Calculated properties

According to PBEsol, hcp Sc (P63/mmc) has an elastic stiffness c13 of 29.97 GPa, an elastic stiffness c33 of 106.2 GPa, an elastic stiffness c44 of 32.44 GPa, a Hill-averaged Poisson ratio of 0.251, a polycrystalline P-wave velocity of 5.720 km s⁻¹ and a polycrystalline shear wave velocity of 3.299 km s⁻¹. When Sc (P63/mmc) is measured, the C13 is 29.4 GPa (α, close-packed hexagonal, single crystal, 300 K), the C33 is 106.2 GPa (single crystal, 300 K), the C44 is 27.7 GPa (hcp, single crystal, 298 K), the Poisson's ratio is 0.269, the longitudinal speed of sound is 5.57 km/s and the transverse speed of sound is 3.07 km/s.
At the PBEsol level, RhAl (rhodium aluminide) (P63/mmc) shows an elastic stiffness c13 of 153.9 GPa, an elastic stiffness c33 of 361.4 GPa, an elastic stiffness c44 of 61.98 GPa, a Hill-averaged Poisson ratio of 0.325, a polycrystalline P-wave velocity of 6.078 km s⁻¹ and a polycrystalline shear wave velocity of 3.097 km s⁻¹.
At the r²SCAN level, HfMoSi (P3m1) shows an elastic stiffness c13 of 128.7 GPa, an elastic stiffness c33 of 247.5 GPa, an elastic stiffness c44 of 77.63 GPa, a Hill-averaged Poisson ratio of 0.372, a polycrystalline P-wave velocity of 4.689 km s⁻¹ and a polycrystalline shear wave velocity of 2.120 km s⁻¹.
At the r2SCAN+D3(BJ) level, KNaTe (P4/nmm) shows an elastic stiffness c13 of 14.39 GPa, an elastic stiffness c33 of 31.85 GPa, an elastic stiffness c44 of 9.56 GPa, a Hill-averaged Poisson ratio of 0.270, a polycrystalline P-wave velocity of 3.304 km s⁻¹ and a polycrystalline shear wave velocity of 1.855 km s⁻¹.
At the PBEsol level, YScGaN3 (P3m1) shows an elastic stiffness c13 of 100.1 GPa, an elastic stiffness c33 of 377.9 GPa, an elastic stiffness c44 of 79.09 GPa, a Hill-averaged Poisson ratio of 0.320, a polycrystalline P-wave velocity of 7.171 km s⁻¹ and a polycrystalline shear wave velocity of 3.693 km s⁻¹.
At the PBEsol level, TiVB2 (P4/mmm) shows an elastic stiffness c13 of 69.27 GPa, an elastic stiffness c33 of 508.0 GPa, an elastic stiffness c44 of 83.28 GPa, an orientationally averaged unscreened plasma frequency of 5.957 eV, a free-carrier plasma energy in the ab plane of 5.933 eV and an intraband plasma energy for polarisation parallel to the c axis of 6.006 eV.
According to PBEsol, TiAgAl2 (P-6m2) has an elastic stiffness c13 of 71.44 GPa, an elastic stiffness c33 of 231.4 GPa, an elastic stiffness c44 of 70.39 GPa, an orientationally averaged unscreened plasma frequency of 3.744 eV, a free-carrier plasma energy in the ab plane of 4.359 eV and a (ρλ)_avg over directions of 17.51 10⁻¹⁶ Ω m².
At the PBEsol level, MgZnO2 (P-6m2) (-1% biaxial strain in the (0001) plane) shows an elastic stiffness c13 of 101.2 GPa, an elastic stiffness c33 of 211.2 GPa, an elastic stiffness c44 of 82.44 GPa, an E_strain of 2.110 meV per atom, a mean in-plane stress (negative in compression) of -2.587 GPa and a Hill-averaged Poisson ratio of 0.348.
According to PBEsol, TaHfC2 (P-3m1) has an elastic stiffness c13 of 120.5 GPa, an elastic stiffness c33 of 687.7 GPa, an elastic stiffness c44 of 123.3 GPa, a Hill-averaged Poisson ratio of 0.242, a polycrystalline P-wave velocity of 6.140 km s⁻¹ and a polycrystalline shear wave velocity of 3.584 km s⁻¹.
At the PBEsol level, TaWN (P3m1) shows an elastic stiffness c13 of 287.5 GPa, an elastic stiffness c33 of 454.0 GPa, an elastic stiffness c44 of 121.0 GPa, an orientationally averaged unscreened plasma frequency of 7.281 eV, a free-carrier plasma energy in the ab plane of 6.872 eV and an intraband plasma energy for polarisation parallel to the c axis of 8.038 eV.
According to PBEsol, AlGa2P2As (I-4m2) has an elastic stiffness c13 of 58.30 GPa, an elastic stiffness c33 of 122.4 GPa, an elastic stiffness c44 of 60.14 GPa, a Hill-averaged Poisson ratio of 0.254, a Vickers hardness (empirical model) of 7.128 GPa and a polycrystalline P-wave velocity of 5.992 km s⁻¹.
According to PBEsol, CaMg2Bi2 (P-3m1) has an elastic stiffness c13 of 21.47 GPa, an elastic stiffness c33 of 62.27 GPa, an elastic stiffness c44 of 26.17 GPa, a Hill-averaged Poisson ratio of 0.241, a polycrystalline P-wave velocity of 3.508 km s⁻¹ and a polycrystalline shear wave velocity of 2.050 km s⁻¹.
At the PBEsol level, CuAu-ordered In0.5Ga0.5P (biaxially strained by +2% in the (001) plane) shows an elastic stiffness c13 of 52.43 GPa, an elastic stiffness c33 of 98.69 GPa, an elastic stiffness c44 of 51.49 GPa, an E_strain of 5.847 meV per atom, a mean in-plane stress (negative in compression) of 2.039 GPa and a Hill-averaged Poisson ratio of 0.259.
According to PBEsol, In2AlN3 (P-3m1) (under uniaxial strain of +2.4% in the [0001] direction) has an elastic stiffness c13 of 75.29 GPa, an elastic stiffness c33 of 406.8 GPa, an elastic stiffness c44 of 96.11 GPa, an E_strain of 7.546 meV per atom, a uniaxial stress (+ tensile, − compressive) of 9.120 GPa and a Hill-averaged Poisson ratio of 0.251.
According to PBEsol, ordered In0.5Al0.5P (P3m1) has an elastic stiffness c13 of 40.70 GPa, an elastic stiffness c33 of 153.1 GPa, an elastic stiffness c44 of 30.24 GPa, a Hill-averaged Poisson ratio of 0.290, a Vickers hardness (empirical model) of 5.584 GPa and a polycrystalline P-wave velocity of 5.802 km s⁻¹.
According to PBEsol, AlB2-type scandium diboride (P6/mmm) (under 10 GPa) has an elastic stiffness c13 of 106.4 GPa, an elastic stiffness c33 of 434.6 GPa, an elastic stiffness c44 of 222.7 GPa, a Hill-averaged Poisson ratio of 0.141, a polycrystalline P-wave velocity of 11.72 km s⁻¹ and a polycrystalline shear wave velocity of 7.575 km s⁻¹.